Computed values

D022 TaAl3 by DFT (PBEsol) (remark: doubtful) → resistivity from phonons at 300 K (in the basal plane) 24.33 μΩ cm, resistivity from phonons at 300 K (along c) 22.43 μΩ cm, electron-phonon coupling constant λ 0.120, electrons' mean free path at 300 K 30.03 nm; vs measured: resistivity = 141.9 μΩ cm
antifluorite Sr2Si by RPBE → calculated smallest direct gap 1.173 eV
hcp Zn in P6_3/mmc, biaxially strained by +4.5% in the (11-20) plane, cell otherwise fixed by DFT-LDA → density of states within about 0.2 eV of the Fermi level 0.237 states/eV per atom, mean Fermi velocity 13.08 10⁵ m/s, energy relative to the unstrained cell 35.21 meV/atom, mean in-plane stress, positive in tension 7.837 GPa
Ba2AsCl in R-3m by WC (remark: doubtful) → hole mass (harmonic mean over directions) 1.168 m_e
rhombohedral BGaP2 in R3m by DFT (PBEsol) → density 3.788 g/cm³, mean distance to the nearest neighbour 2.068 Å, lattice constant a 3.508 Å, lattice constant c 17.58 Å, mean distance from the B site to its 4 nearest neighbours 2.073 Å
Cu2O in Pn-3m, -1.5% biaxial strain in the (001) plane by LDA (VWN) → hole mass (harmonic mean over directions) 0.364 m_e; vs measured: unstrained Cu2O (cuprite, Pn-3m): hole mass = 0.58 m_e
β-Li3Sb by r2SCAN meta-GGA → volume 17 Å³/atom; vs measured: volume = 17.75 Å³/atom (diffraction)
trigonal Hf2VCN2 in P3m1 by r2SCAN meta-GGA → energy of formation -1.4 eV/atom
cubic LiF in Fm-3m by DFT-LDA → volume 7 Å³/atom; vs measured: volume = 8.17 Å³/atom (diffraction)
rhombohedral NaSbN2 in R-3m by DFT (PBEsol) (remark: without LO-TO splitting) → top optical phonon 572 cm-1
tetragonal RuIrGeTi in P4mm by MACE-MPA-0 (machine-learned potential) (remark: doubtful: the cell is unstable against strain in DFT) → shear modulus (Hill average) 52.73 GPa, Young's modulus (Hill average) 146.8 GPa, elastic constant C11 242.5 GPa, elastic constant C12 219.6 GPa, elastic constant C13 189.1 GPa, elastic constant C33 393.4 GPa
cubic ordered BaSe0.25S0.75 in Pm-3m by DFT (PBEsol) → longitudinal speed of sound in a polycrystal 4.135 km/s, transverse speed of sound in a polycrystal 2.343 km/s, elastic Debye temperature 242.4 K
cubic HfCu2In in Fm-3m by PET-OMAD-S (machine-learned potential) → longitudinal speed of sound in a polycrystal 4.147 km/s, transverse speed of sound in a polycrystal 2.091 km/s, elastic Debye temperature 278.4 K
trigonal CsAu3Te2 in P-3m1 by MS2 → hole mass (harmonic mean over directions) 0.876 m_e
cubic LiIrGa2 in Fm-3m, P = 9 GPa by PET-OMAD-S (machine-learned potential) → shear modulus (Hill average) 38.12 GPa, Young's modulus (Hill average) 106.5 GPa, elastic constant C11 180.4 GPa, elastic constant C12 166.2 GPa, elastic constant C44 95.60 GPa, Poisson's ratio (Hill average) 0.396
TiSiC2 in P3m1 by DFT (PBEsol) (remark: doubtful) → mean electronic relative permittivity 14.01, long-wavelength refractive index (mean over directions) 3.743